Formula; Symmetry; Case; Functional; Remark; Result; measured
iridium diboride; Pmmn; -; PBEsol; -; elastic Debye temperature 453.0 K; -
ordered Sn₀.₅Ge₀.₁₂₅Si₀.₃₇₅; Amm2; -; PBEsol; -; formation energy 0.1 eV/atom; -
OS₂Y₂; P4/nmm; on the lattice of Bi2OS2; HISS; -; "theoretical smallest direct gap 1.279 eV; hole mass (harmonic mean over directions) 1.018 m_e"; -
Ag₅In₂; P1̄; -; PET-OMat-S (machine-learned potential); -; bulk modulus 67 GPa; -
BiPd₅; Cmme; -; r2SCAN; -; density of states within about 0.4 eV of the Fermi level 0.698 states/eV per atom; -
triclinic silver dimolybdate; -; -; HSE06; doubtful: the cell may not be fully relaxed; volume 14 Å³/atom; volume 13.37 Å³/atom (diffraction)
BCaF₅; Pmn2₁; -; rSCAN; doubtful: it includes the strain energy of another functional's geometry; formation energy -3.5 eV/atom; -
CrF₆RbZn; P312; -; PET-OMat-S (machine-learned potential); -; volume 17 Å³/atom; -